crystal; symmetry; system; functional; volume [Å³/atom]; lab value
W4S7Te; Cm; -1.6% uniaxial strain along [100]; GFN1-xTB (tight binding); 17.3; -
SrGeSb; R3; -; DFT-PBEsol; 30.1; -
PtFe; #166; -; EAM (force field); 12.6; PtFe (P4/mmm): volume = 13.80 Å³/atom (diffraction)
ZnB12C2; #166; -; PET-OMAD-S (machine-learned potential); 7.7; -
α-quartz SiO2; P3221; -; rigid-ion Morse (force field); 12.7; volume = 12.58 Å³/atom (298 K, diffraction)
beta-tin Si; -; -; DFT-PBEsol; 15.0; Si (Fd-3m): volume = 20.02 Å³/atom (298 K, diffraction)
Sn2SeTe; #166; -; PET-OMAD-S (machine-learned potential); 28.6; -
TaMoB4; P-6m2; -; DFT-PBEsol; 9.3; -
antiperovskite TlY3C; #221; -; DFT (LDA); 22.5; -
wurtzite BN; -; (0001) biaxial strain, ε = +2.4%; non-SCC DFTB (tight binding); 6.7; unstrained BN (F-43m): volume = 5.91 Å³/atom (diffraction)
ScZrCu2; Pm; -; DFT-PBE; 17.8; -
Ga2SeS; #156; +1% [11-20] uniaxial strain; PET-OMat-S+D3(BJ) (machine-learned potential); 23.1; -